| Crystal | Space group | Case | Method | Remark | Volume [Å³/atom] | observed |
|---|---|---|---|---|---|---|
| Al₃Zn₃Ag₂ | R32, #155 | - | r²SCAN | - | 15.8 | - |
| Ruddlesden-Popper Ba2ZrO4 | I4/mmm | - | MS1 | - | 17.0 | volume 17.16 Å³/atom (diffraction) |
| iridium trioxide | R3̄c, #167 | - | MACE-MPA-0 (machine-learned potential) | - | 11.4 | - |
| Al₂PtRh₂IrMn₂ | P4̄m2, #115 | P4̄m2 ordered phase, 100% dissimilar pairs | r²SCAN | - | 13.8 | - |
| zinc tungstate | P2/c, #13 | - | PBEsol | - | 11.0 | volume 11.07 Å³/atom (293 K, diffraction) |
| stannite CdCu₂SiTe₄ | I4̄2m, #121 | - | PBEsol | - | 27.4 | - |
| Al4N2AsSb | P3m1 | at 20 GPa | PET-OMat-S (machine-learned potential) | - | 13.8 | - |
| Fe₄VTi₃ | P4/mmm, #123 | - | PBEsol | - | 12.2 | - |
| La₄SbP₂Se | P2/m, #10 | - | LDA | - | 28.1 | - |
| InPd₂Hf | P4/mmm, #123 | uniaxial strain ε = +0.75% along [100] | LDA | - | 17.3 | - |
| K3TaSeTe3 | R3m | -1% uniaxial strain along [0001] | HSE06 | - | 38.6 | - |
| Cu₆MnMo | P6̄m2, #187 | - | r²SCAN | not the ground state | 12.6 | - |
| CsCuBr3 | I4/mmm | +1.6% uniaxial strain along [001] | HSE06 | - | 33.5 | unstrained CsCuBr3 (C2221): volume 30.98 Å³/atom (diffraction) |
| lutetium oxyselenide | P3̄m1, #164 | - | PBEsol | - | 15.9 | - |
| Zn₃Ba₂ | R3̄m, #166 | - | r²SCAN | - | 33.4 | - |
| NiPt₂Fe₃Mn₂ | Pmm2, #25 | pressurized to 3 GPa | r²SCAN | not the ground state | 13.3 | - |
| Fe₂CrCSn | P4/mmm, #123 | - | PET-OMat-S (machine-learned potential) | - | 11.8 | - |
| zircon-type lutetium orthovanadate | I4₁/amd, #141 | uniaxial strain ε = -1% along [110] | PBEsol | - | 12.7 | unstrained LuVO4 (I41/amd): volume 12.80 Å³/atom (298 K, diffraction) |
| Pd₆CoFe | P4/mmm, #123 | - | r²SCAN | - | 14.3 | - |
| SnGe2Pb2 | Imm2 | - | SevenNet-0 (machine-learned potential) | doubtful: it relaxed to a cell whose proportions differ from the given one's by over 8% | 33.9 | - |
| Sn₂GaAu₂ | Cmc2₁, #36 | - | PBEsol | - | 23.7 | - |
| TaHfVTe₆ | R3, #146 | - | rev-vdW-DF2 | - | 27.4 | - |
| Au₂NaRb₃P₂ | Pm, #6 | - | HSE06 | - | 30.1 | - |
| ordered W₀.₇₅Mo₀.₂₅S₂ | Imm2, #44 | - | r2SCAN+rVV10 | - | 18.1 | - |
| Ag₄La₅Si | P4/mmm, #123 | - | r²SCAN | - | 27.3 | - |
| C₆H₉FO₄ | P2₁2₁2₁, #19 | - | HSE06+D3(BJ) | - | 9.0 | volume 8.98 Å³/atom (150 K, diffraction) |
| Al₃Pt₂U | P6/mmm, #191 | - | HSE06 | not the ground state; doubtful | 17.7 | - |
| Sc3GeN2 | P63/mmc | - | r²SCAN | - | 14.1 | - |
| AuPtCu₇ | Imm2, #44 | +2.4% equibiaxial strain in (100) | EAM (force field) | - | 12.9 | - |
| RuLaBa₂O₆ | R3̄, #148 | - | HSE06 | - | 15.5 | RuLaBa2O6 (P-1): volume 15.59 Å³/atom (diffraction) |
| Cu₂InYO₂Se₂ | P4mm, #99 | - | MACE-MPA-0 (machine-learned potential) | - | 16.9 | - |
| SbScO₃ | R3m, #160 | - | r²SCAN | - | 14.9 | - |